First-principles data

Li3PS4 [No. 217] by DFT-PBEsol => density 2.194 g/cm³, mean distance to the nearest neighbour 2.276 Å, lattice constant a 6.484 Å, mean distance from the Li site to its 4 nearest neighbours 2.653 Å
NaSnP [No. 186] by r2SCAN+D3(BJ) => density 3.851 g/cm³, mean distance to the nearest neighbour 2.702 Å, lattice constant a 3.880 Å, lattice constant c 11.42 Å, mean distance from the P site to its 3 nearest neighbours 2.596 Å [measured: a = 3.882, c = 11.68 Å (298 K, powder XRD)]
Ti2Al3 [C2/m] by DFT-r2SCAN => density 3.646 g/cm³, mean distance to the nearest neighbour 2.715 Å, lattice constant a 9.381 Å, lattice constant b 3.660 Å, lattice constant c 6.355 Å, β of the conventional cell 132.5 °
V6CoSe2 [No. 189] by DFT-r2SCAN => density 7.164 g/cm³, mean distance to the nearest neighbour 2.438 Å, lattice constant a 6.488 Å, lattice constant c 3.322 Å, mean distance from the V site to its first shell of neighbours 2.690 Å